First-principles data

Compound & Space group & System & Theory & Remark & Result & measured \\
\hline
MgSiO$_{3}$ post-perovskite & #63 & - & LDA (VWN) & - & computed smallest direct gap 5.245 eV & MgSiO3 (enstatite, Pbca): band gap = 8.8 eV (300 K, normal-incidence specular reflectance) \\
InGaAlP2As & Cm & - & r²SCAN+D4 & - & hole mass (harmonic mean over directions) 0.221 m_e & - \\
MgAgCl3 & R-3 & - & mTASK & - & computed smallest direct gap 5.367 eV & - \\
NaRb$_{2}$TlF$_{6}$ & #148 & -2.25% (0001) biaxial strain, out-of-plane dimension fixed & DFT (PBEsol) & - & lowest optical phonon at the zone centre (negative if imaginary) -36.81 cm⁻¹; mean electronic relative permittivity 2.344; long-wavelength refractive index (mean over directions) 1.531; birefringence (extraordinary less ordinary index) -0.002 & - \\
CSi4 & C2/m & - & PET-OMat-S (machine-learned potential) & - & volume 15.8 Å³ per atom & - \\
BaSr$_{2}$ZrAl$_{2}$O$_{9}$ & #164 & - & DFT (PBEsol) & - & elastic constant C33 263.3 GPa; elastic constant C44 82.08 GPa; highest zone-centre vibration of the computed cell 767.4 cm⁻¹; energy of mixing from Sr3ZrAl2O9 and Ba3ZrAl2O9 in the P-3m1 structure 7.390 meV/atom; Poisson's ratio (Hill average) 0.279; longitudinal speed of sound in a polycrystal 6.931 km/s & - \\
LaIr2In2 & I4/mmm & - & r²SCAN+SOC & - & energy of formation -0.38 eV per atom & - \\
LiAg3 & Pm-3m & - & rev-vdW-DF2 & - & lowest optical phonon at the zone centre (negative if imaginary) 101.4 cm⁻¹ & - \\
CdZn5S4Se2 & P3m1 & +4.5% shear strain between [0001] and [11-20] & r2SCAN meta-GGA & - & energy relative to the unstrained cell 3.230 meV/atom; shear stress 1.066 GPa & - \\
YZn$_{2}$SbO$_{6}$ & #146 & - & SevenNet-0 (machine-learned potential) & - & bulk modulus 144 GPa & - \\
HgSnF$_{6}$ & #148 & - & DD-r²SCANH & - & computed smallest direct gap 7.306 eV & - \\
RbCdP & #187 & - & HLE16 & - & mean electron mass 0.12 electron masses & - \\
CaLaPdZn$_{2}$ & #44 & biaxial ε$_{∥}$ = +1.2%, (100) plane & DFT (PBEsol) & - & volume 22.0 Å³ per atom & - \\
GaAl$_{3}$N$_{4}$ & #12 & - & PBEsol on HSE06 bands + SOC & - & electron mobility at 300 K (mean over directions) 539.6 cm²/(V s); electron mobility at 300 K (in the strained plane, on average) 480.2 cm²/(V s); electron mobility at 300 K (normal to the strained plane) 658.3 cm²/(V s) & Al0.75Ga0.25N (alloy, P63mc): electron mobility = 26 cm²/(V s) (film, 5.6e+18 carriers per cm³, n-type, Si-doped) \\
HfZr$_{2}$ & #191 & biaxial ε$_{∥}$ = -1%, (0001) plane & rev-vdW-DF2 & - & density of states within about 0.2 eV of the Fermi level 0.738 states/eV per atom; mean Fermi velocity 4.029 10⁵ m/s; energy relative to the unstrained cell 3.296 meV/atom; mean in-plane stress, positive in tension -2.476 GPa & - \\
MnFePt & #44 & - & r2SCAN meta-GGA & not the ground state & net moment 2.39 μB per atom & - \\
CaAgMgSi$_{2}$ & #119 & - & MACE-MPA-0 (machine-learned potential) & - & elastic constant C44 36.53 GPa; Poisson's ratio (Hill average) 0.261; longitudinal speed of sound in a polycrystal 5.437 km/s; transverse speed of sound in a polycrystal 3.091 km/s; elastic Debye temperature 376.6 K & - \\
β′-MoO3 & P21/c & +2% biaxial strain in the (001) plane, other dimensions held & DFT-LDA & - & computed band gap 1.06 eV & unstrained MoO3 (orthorhombic alpha-MoO3, Pnma): band gap = 3.2 eV \\
černýite (Cu$_{2}$CdSnS$_{4}$) & - & +3.6% uniaxial deformation along [100] & r2SCAN meta-GGA & - & volume 21.3 Å³ per atom & - \\
Ti6TaMoGe4 & C2/m & - & LAK & - & density of states within about 0.4 eV of the Fermi level 0.682 states/eV per atom & - \\
8H-SiC & - & - & DFT (PBEsol) & - & lowest optical phonon at the zone centre (negative if imaginary) 109.7 cm⁻¹; mean lattice thermal conductivity at 300 K 350.3 W/(m K); lattice thermal conductivity across the c axis at 300 K 393.7 W/(m K); lattice thermal conductivity along the c axis at 300 K 263.5 W/(m K); mean lattice thermal conductivity at 300 K with a single isotope of each element 395.9 W/(m K) & SiC (6H, P63mc): thermal conductivity = 273 W/(m K) (single crystal, along c, 300 K, semi-insulating); SiC (hexagonal α, P63mc): thermal conductivity = 490 W/(m K) (single crystal, in the basal plane, 298 K); SiC (α, P63mc): thermal conductivity = 490 W/(m K) (300 K) \\
BiAlSe3 & R3m & - & r²SCAN+rVV10 & - & energy of formation -0.63 eV per atom & - \\
Sn$_{3}$Ge$_{3}$S$_{3}$Te$_{2}$Se & #8 & - & DFT-LDA & doubtful: it includes the strain energy of another functional's geometry & energy of mixing from SnGeSTe and SnGeSSe in the R3m structure 2.181 meV/atom & - \\
NbNi2Al3 & P4/mmm & - & PET-OMat-S (machine-learned potential) & - & shear modulus (Hill average) 81.64 GPa; Young's modulus (Hill average) 208.4 GPa; elastic constant C11 258.6 GPa; elastic constant C12 89.14 GPa; elastic constant C13 126.0 GPa; elastic constant C33 200.4 GPa & - \\
Ti4ZnCoN2 & Amm2 & - & HSE06 hybrid DFT & - & volume 11.8 Å³ per atom & - \\
RbNaAg$_{2}$Se$_{2}$ & #164 & - & HSE06 hybrid DFT & - & computed band gap 0.95 eV & - \\
SrIrCuZn & #160 & -0.5% uniaxial deformation along [1$\bar{1}$00] & r2SCAN meta-GGA & - & lowest optical phonon at the zone centre (negative if imaginary) 62.61 cm⁻¹ & - \\
Cu$_{2}$HgTiSSe$_{3}$ & #8 & - & HSE06 hybrid DFT & - & computed smallest direct gap 1.237 eV; hole mass (harmonic mean over directions) 0.640 m_e & - \\
Pb6Se2S3 & C2 & - & r2SCAN meta-GGA & - & highest zone-centre vibration of the computed cell 204.7 cm⁻¹; energy of mixing from Pb6S5 and Pb6Se5 in the C2/m structure 6.083 meV/atom & - \\
Co$_{2}$AlSi$_{2}$ & #164 & - & r2SCAN meta-GGA & - & density of states within about 0.2 eV of the Fermi level 0.284 states/eV per atom; Drude plasma energy (mean over directions) 4.544 eV; Drude plasma energy (in the basal plane) 4.848 eV; Drude plasma energy (along c) 3.863 eV; resistivity times mean free path, ρλ (mean over directions) 14.00 10⁻¹⁶ Ω m²; resistivity times mean free path, ρλ (in the basal plane) 12.04 10⁻¹⁶ Ω m² & - \\
YScGe$_{2}$ & #6 & - & RPA@r²SCAN & - & energy of mixing from ScGe and YGe in the Cmcm structure 26.72 meV/atom & - \\
MgCeSn & #139 & biaxial ε$_{∥}$ = +1%, (100) plane & DFT (PBEsol) & - & lattice constant c 16.26 Å; density 5.891 g/cm³; mean distance to the nearest neighbour 3.118 Å; shortest distance from Sn to its first shell of neighbours 3.076 Å; longest distance from Sn to its first shell of neighbours 3.239 Å; strain normal to the (100) plane -0.758 % & - \\